DFT results

Task: estimate the hybrid DFT (HSE06) result for Si substituting for Sn in SnGe5 (P21/m) (1 in 8).
Answer: density of electronic states g(E) within roughly 0.4 eV on either side of the Fermi level 0.026 states/eV per atom

Task: estimate the WC result for chalcopyrite MgSiAs₂.
Answer: theoretical widest DOS gap near the Fermi level EF 1.262 eV and theoretical HOMO-LUMO gap 1.262 eV
In the lab, it shows a band gap of 1.83 eV.

Q: What does DFT (r2SCAN) give for L10 TaIr(110) (film thickness 10.1 Å)?
A: The mean nearest-neighbour (NN) spacing is 2.763 Å, the film thickness t from the outermost nuclear positions is 8.088 Å and the shortest interatomic contact is 2.720 Å.

Task: estimate the DFT (PBEsol) result for Bi incorporated on the Hg sublattice (Bi_Hg) in HgZn₃O₄ (Pmn2₁, orthorhombic) (site fraction 1/4).
Answer: substitutional energy -1.1 eV

Q: What does HSE06+D3(BJ) give for TaSe₂ (R3̄m, rhombohedral)?
A: The theoretical electronic band gap is 0.0 eV.
Experimentally, TaSe2 (phase not stated) has a band gap of 0 eV (a metal, no gap).

Q: What does DFT (r2SCAN) give for Zn incorporated on the Al sublattice (Zn_Al) in TiRhCuAl (F4̄3m, cubic) (site fraction 1/8)?
A: The substitutional energy is 0.9 eV.

Task: estimate the DFT (LDA) result for a neutral Te vacancy (site 1 of 6) in Ge3BiGaTe6 (Cm) (33-atom cell).
Answer: density of electronic states g(E) within roughly 0.4 eV on either side of the Fermi level 0.344 states/eV per atom

Task: estimate the DFT (PBEsol) result for a (100) slab of BaZnAl₃ (≈13 Å thick, Zn → Mg substitution at the outermost Zn sites).
Answer: density of electronic states g(E) within roughly 0.2 eV on either side of the Fermi level 0.439 states/eV per atom